Ta₂B₂C in P6̄m2
functional: r²SCAN
shear modulus: 249.2 GPa
Young's modulus of elasticity: 595 GPa

Mg₆RuO₈ in Fm3̄m
functional: r²SCAN
volume: 10.0 A^3/atom

AlPO₄ in C2/m
functional: HSE06
theoretical direct gap Eg^dir: 7.46 eV

RbAlSiTe4 in I222, (100) surface
functional: r²SCAN
surface energy per unit area: 0.11 J m-2

Ir₂Au₃ in P4/nmm
functional: PBEsol
ρ: 20.55 g/cm3
N(EF): 0.54 per eV per atom

Lu₄O₅ in Cc
functional: r²SCAN
total magnetic moment per atom: 0.00 μB per atom

MnO in P6₃/mmc
functional: r2SCAN+U
largest local moment: 4.25 μB
saturation magnetisation μ_0M_s: 0.00 T
lowest energy among non-FM spin configurations, referenced to FM: -82 meV per magnetic atom
measured: MnO (Fm-3m): ordered moment 4.8 μB (for Mn)

NiFeCrS₄ in Imma
functional: r²SCAN
largest local moment: 3.39 μB
saturation magnetisation μ_0M_s: 0.00 T
lowest energy among non-FM spin configurations, referenced to FM: -36 meV per magnetic atom

CoScZrO5 in Pbam
functional: r2SCAN+U
ΔEf: -2.94 eV per atom

MgZrSe₃ in I4₁/amd
functional: r2SCAN+rVV10
volume: 25.5 A^3/atom

AgAsSe₂ in R3̄m
functional: r²SCAN
total magnetic moment per atom: 0.00 μB per atom

Co₃Ni₃C in P3̄m1
functional: r²SCAN
ρ: 8.16 g/cm3
formation energy ΔEcp relative to the most competing phases: 77 meV/atom
cohesive energy (E_coh): 5.05 eV per atom
N(EF): 0.80 per eV per atom

BaCaB₄C₄ in P4/mbm
functional: r²SCAN
ρ: 3.73 g/cm3
formation energy ΔEcp relative to the most competing phases: 28 meV/atom
cohesive energy (E_coh): 6.29 eV per atom
N(EF): 0.11 per eV per atom

Ho3Ta5Os8 in Pm-3m
functional: r²SCAN
bulk elastic modulus: 238 GPa

CuBi2 in P-3m1, no spin
functional: optB86b-vdW
ρ: 9.96 g/cm3
N(EF): 0.359 per eV per atom

Al2SiO5 in C2/c
functional: r²SCAN
volume: 9.1 A^3/atom
measured: Al2SiO5 (P-1): volume 9.17 Å³/atom (diffraction)

β-AgGaO₂
functional: r²SCAN
volume: 13.6 A^3/atom
measured: volume 13.59 Å³/atom (293 K, diffraction)

RhIn₃ in P4₂/mnm
functional: r2SCAN+DMFT at 600 K with a fixed double counting
spectral weight on magnetic ions normalised to the total at the poorer edge of the DMFT energy gap, assigned 0 if there is no gap or a broad band sets it: 0.00 %

CuSc₃O₅ in P3m1
functional: r²SCAN
theoretical bandgap: 2.29 eV

MnCoGa in Pnma
functional: r²SCAN
largest local moment: 3.47 μB
saturation magnetisation μ_0M_s: 0.00 T
magnitude of the spin polarisation of the Fermi-level density of states: 0.00 %
lowest energy among non-FM spin configurations, referenced to FM: -34 meV per magnetic atom

MnRu₂Al₃ in P3̄m1, (011̄2) surface plane
functional: r²SCAN
surface energy per unit area: 2.14 J m-2

LuYMoFe3 in P63mc
functional: r²SCAN
ρ: 8.58 g/cm3
formation energy ΔEcp relative to the most competing phases: 128 meV/atom
cohesive energy (E_coh): 4.60 eV per atom
N(EF): 1.03 per eV per atom

CdAlGeAs₃ in Cc
functional: r2SCAN+rVV10
volume: 24.2 A^3/atom

Be₇B₂C₃ in P6₃mc
functional: r2SCANh
theoretical bandgap: 0.76 eV